Simulation summary

Compound, Symmetry, System, Theory, Remark, Result, lab value
tetragonal Ti4CrFe3, "P4/mmm, No. 123", -, PBEsol+DMFT, -, largest lasting moment of a d shell in the paramagnet 0.750 μB; largest instantaneous moment of a d shell 2.141 μB; mass enhancement of the quasiparticles 1.442, -
monoclinic Ir3Sn4, "C2/m, No. 12", "under uniaxial strain of -3.6% in the [100] direction, other dimensions fixed", PBEsol, -, mean distance to the nearest neighbour 2.632 Å; shortest distance from Sn to its first shell of neighbours 2.583 Å; longest distance from Sn to its first shell of neighbours 2.919 Å, -
hexagonal Ru9Ni, "P-6m2, No. 187", under biaxial strain of -3.6% in the (0001) plane, GFN1-xTB (tight binding), -, "energy relative to the unstrained cell 57.24 meV/atom; mean in-plane stress, positive in tension -20.38 GPa", -
rhombohedral Mg3SnSe2Te2, "R3m, No. 160", "(11-20) in-plane biaxial strain of +2.4%, no out-of-plane cell relaxation", AM05, -, calculated band gap 0.45 eV, -
monoclinic TlAlPAs, "Cm, No. 8", -, r²SCAN, -, density 5.619 g/cm³; mean distance to the nearest neighbour 2.449 Å; lattice constant a 13.69 Å; lattice constant b 4.128 Å; lattice constant c 7.160 Å; β of the conventional cell 99.87 °, -
CrVO4, C2/m, on the lattice of NiVO4, r²SCAN, doubtful, largest spin moment on one atom 2.341 μB, "unstrained CrVO4 (Cmcm): ordered moment = 2.1 μB (powder, for Cr, 4.2 K, low-resolution neutron diffraction)"
rhombohedral HgIrF6, "R-3, No. 148", -, HSE06, -, calculated band gap 1.98 eV, -
CrAs2, Pnn2, at 10 GPa, PBEsol, -, net moment 0.00 μB/atom, -
tetragonal Ba2Pt3CuSn4, "P-4m2, No. 115", pressure: 0.5 GPa, HSE06, -, density of states within about 0.2 eV of the Fermi level 0.413 states/eV per atom, -
monoclinic Nb3V3Fe2, "C2/m, No. 12", -, SCAN+rVV10, -, density of states within about 0.2 eV of the Fermi level 0.626 states/eV per atom, -
Pu3Sn, P4mm, -, rMS-RPBEl, -, density of states within about 0.4 eV of the Fermi level 3.143 states/eV per atom; largest spin moment on one atom 5.278 μB, -
tetragonal Hf4PtPd, "P4/mmm, No. 123", -, SCAN, -, calculated band gap 0.00 eV, -
rhombohedral MnIr2Ga4, "R-3m, No. 166", -, vdW-DF-cx, doubtful: it includes the strain energy of another functional's geometry, energy of formation -0.35 eV/atom, -
cubic HfFe2Al, "Fm-3m, No. 225", uniaxially strained by +2% along [110], HISS, -, density of states within about 0.2 eV of the Fermi level 0.370 states/eV per atom; spin polarisation near the Fermi level -98.89 %; largest spin moment on one atom 0.689 μB, -
CaPt2AlSn, P4/nmm, "+2% uniaxial strain along [110], other dimensions held", WC, -, density of states within about 0.2 eV of the Fermi level 0.568 states/eV per atom, -
monoclinic MnRh2Cu6, "C2/m, No. 12", -, r²SCAN, -, density of states within about 0.2 eV of the Fermi level 0.483 states/eV per atom; spin polarisation near the Fermi level 7.13 %; largest spin moment on one atom 3.819 μB, -
orthorhombic Sb2S2Se, "Immm, No. 71", -, PET-OMat-S (machine-learned potential), without LO-TO splitting, top optical phonon 226 cm-1, -
orthorhombic aluminum tetraoxycarbide (Al4CO4), "Cmc2_1, No. 36", -, r²SCANh, -, calculated smallest direct gap 5.187 eV; median energy of the optical transitions 10.56 eV, -
rhombohedral Pd2NiSn4, "R-3m, No. 166", uniaxially strained by +4.5% along [1-100], r²SCAN+rVV10, -, "density of states within about 0.2 eV of the Fermi level 0.345 states/eV per atom; energy relative to the unstrained cell 9.363 meV/atom; uniaxial stress, positive in tension 3.269 GPa", -
trigonal ordered Cd0.5Zn0.5O, "P3m1, No. 156", uniaxially strained by +0.5% along [1-100], PBEsol, -, "energy relative to the unstrained cell 0.059 meV/atom; uniaxial stress, positive in tension 0.360 GPa", -
C12H12S4, C2/m, at 4.5 GPa, HSE06+D3, -, volume 9.1 Å³/atom, -
rhombohedral Cs3Rb2CuSbAs, "R3m, No. 160", -, PET-OMat-S (machine-learned potential), -, shear modulus (Hill average) 8.13 GPa; Young's modulus (Hill average) 20.47 GPa; elastic constant C11 26.20 GPa; elastic constant C12 10.48 GPa; elastic constant C13 4.96 GPa; elastic constant C33 34.65 GPa, -
trigonal In2Zn2O5, "P-3m1, No. 164", fixed Sc2Zn2O5 cell, RS-DDH, -, calculated smallest direct gap 2.802 eV, -
tetragonal Sc4RuCo, "I422, No. 97", pressure: 4 GPa, PET-OMat-S (machine-learned potential), -, shear modulus (Hill average) 23.58 GPa; Young's modulus (Hill average) 65.56 GPa; elastic constant C11 138.5 GPa; elastic constant C12 95.15 GPa; elastic constant C13 64.86 GPa; elastic constant C33 170.4 GPa, -